First-principles data

formula, symmetry, case, expt., method, remark, result
barium copper selenide (BaCu₂Se₂), "P3̄m1, #164", using the SrCu₂Se₂ cell parameters, "BaCu2Se2 (Pnma): optical gap 1.8 eV (roughly, at room temperature, by optical transmission and diffuse reflectance, on a polycrystal)", MS2, -, calculated Eg (direct) 0.964 eV
Hg₂Zn₃S₃Se₂, "R3m, #160", -, -, Stillinger-Weber (force field), -, bulk modulus K 73 GPa
KSrI3, Cmcm, -, -, PET-OMat-S (machine-learned potential), -, ΔHf -1.8 eV per atom
barium lead titanium oxide (BaPbTi₂O₆), "P4mm, #99", -, -, r2SCAN+rVV10, -, volume 13 Å3/atom
Y-Au-Zn-Al compound Y₄AuZn₂Al, "R3̄m, #166", -, -, r2SCAN+D3(BJ), -, ΔHf -0.6 eV per atom
LaAgMo2O8, I-4, -1.5% biaxial strain in the (001) plane, -, PBEsol, without LO-TO splitting, highest optical phonon frequency at Γ 874 cm-1
Sb₄S₅, "P2₁, #4", -, -, HSE06+D3(BJ), -, calculated E_gap 2.1 eV
Sr2Ag2PAs, Amm2, -, -, EV93, -, calculated E_gap 0.3 eV